vdW-DF predicts that LaH2Br (R-3m) (+0.75% shear strain between [11-20] and [0001]) has a conduction-band effective mass of 3.65 mₑ.
PBEsol gives Ti4CoAg (P4/mmm, No. 123) a mean atomic volume of 15 Å^3/atom.
rVV10 gives C3H6N10O3 (P1, No. 1) (at 4 GPa) a mean atomic volume of 8 Å^3/atom. In the lab, C3H6N10O3 (P1) at ambient pressure shows a volume of 9.53 Å³/atom (296 K, diffraction).
MACE-MPA-0 (machine-learned potential) gives Cd4HgS5 (R-3m, No. 166) (remark: without LO-TO splitting) a highest Γ-point phonon frequency of 249 cm⁻¹.
r2SCAN gives Fe5MnPd4 (Cmmm, No. 65) a computed energy gap of 0.0 eV.
LDA gives CS14 (R-3m) a computed energy gap of 2.0 eV.
r2SCAN gives Ba2ScBiN6 (P4/mmm, No. 123) (+2.4% uniaxial strain along [110]) a density of states N(E) averaged over approximately E_F ± 0.2 eV of 1.059 states/eV per atom, a strain energy per atom of 1.437 meV/atom and a stress along the uniaxial loading direction (positive for tension) of 1.319 GPa.
HSE06 predicts that α-Ta2C (P-3m1) has a bulk modulus B of 279 GPa.
HSE06 predicts that GeSe2 (I-42d, No. 122) (+1.6% biaxial strain in the (001) plane) has a lattice strain Δd/d_0 of the (001) planes of -1.603 %.
vdW-DF predicts that Hf2Ti2Cr3N7 (R3m, No. 160) has a computed energy gap of 0.0 eV.
HSE06 predicts that Zn4O3S (I-42m) (+1.6% uniaxial strain along [110]) has a unit-cell parameter a of 4.859 Å, a cell length c of 9.312 Å, a crystallographic density D_x of 5.160 g cm⁻³, a mean distance to the closest neighbouring atom of 2.038 Å, a distance from oxygen to the closest atom in its first coordination shell of 1.996 Å and a longest O–neighbour distance in the first coordination sphere of 2.027 Å.
HSE06 gives NbNi2Al8 (Immm) a computed energy gap of 0.0 eV.